Calculated properties

| Crystal | Space group | System | Functional | Remark | Result | experiment |
|---|---|---|---|---|---|---|
| Al1 As5 B1 Ga3 | No. 44 | - | GGA-PBEsol | - | incompressibility 79 GPa | - |
| C15 LaCo<sub>2</sub> | - | - | PBEsol+SOC | - | net spin moment 0.40 Bohr magnetons per atom | - |
| wurtzite zinc telluride | No. 186 | - | HSE06 | - | calculated smallest direct gap 2.190 eV | ZnTe (P63mc): band gap = 2.3 eV (nanostructure, micro-photoluminescence of single nanowires at room temperature) |
| Mg1 O2 Zn1 | No. 160 | +2% biaxial strain in the (0001) plane | GW (G0W0 from PBE) | - | calculated smallest direct gap 3.303 eV | Mg1 O2 Zn1 (alloy, P63mc): band gap = 4.5 eV (film) |
| As1 Bi3 Nb3 Ta1 | No. 25 | +2.4% uniaxial strain along [010] | r²SCAN | - | density of electronic states g(E) within roughly 0.2 eV on either side of the Fermi level 0.278 states/eV per atom; energy relative to the unstrained structure 3.992 meV per atom; uniaxial stress σ (positive in tension) 2.347 GPa | - |
| B1 Ga2 In2 N5 | No. 119 | - | TASK | - | hole effective mass m<sub>h</sub>* harmonically averaged over directions 0.359 m_e | - |
| NiAu2In4 | R-3m | - | r²SCAN+rVV10 | - | average volume per atom 21.0 Å^3/atom | - |
| As1 Au1 Cs2 | No. 63 | - | r²SCAN | doubtful | average ε<sub>∞</sub> 6.343; zero-frequency electronic refractive index (directional average) 2.519 | - |